DFT results

Within DFT-r2SCAN, CuCd2InS4 (I-42m, no. 121) is found to have an εs of 10.5.

Cu2VO3(AsO4) (Cm) was studied in r2SCAN and HSE06, where its εs equals 11.9.

Ag4TiTe4 (I-42m, no. 121) was studied in r2SCAN and r2SCAN+rVV10, where its εs equals 10.7.

Within r2SCAN+U and HSE06, BaLaBiNiO6 (P1, no. 1) is found to have an εs of 18.6.

RbBaPS4 (Pnma, no. 62) was studied in r2SCAN and r2SCAN+rVV10, where its εs equals 8.8.

SrAu2P4 (Fddd) was studied in DFT-r2SCAN, where its εs equals 18.7.

pyrite platinum pernitride was studied in DFT-r2SCAN, where its εs equals 19.2.

ZnInAlS4 (I-4, no. 82) was studied in DFT-r2SCAN, where its εs equals 8.4.

K3SiTe3 (C2/m, no. 12) was studied in r2SCAN and r2SCAN+rVV10, where its εs equals 7.9.

Mn3Cr2Si3O12 (Ia-3d) was studied in r2SCAN+U and HSE06, where its εs equals 12.7.

Within DFT-r2SCAN, Hf2N2S (P-3m1, no. 164) is found to have an εs of 22.7.

orthorhombic praseodymium scandate was studied in DFT-r2SCAN, where its εs equals 23.9. In experiments on PrScO3 (Pnma), the static permittivity is 29 (film, along b, microwave microscopy).

Within r2SCAN+U and HSE06, V5O12 (C2, no. 5) is found to have an εs of 15.8.

Within r2SCAN and r2SCAN+rVV10, Sr5Bi2O2 (P4/mmm, no. 123) is found to have an εs of 18.2.

Within r2SCAN and HSE06, fluorite plutonium dioxide is found to have an εs of 17.9.

Within r2SCAN and r2SCAN+rVV10, AgHgSI (Pmma, no. 51) is found to have an εs of 12.1.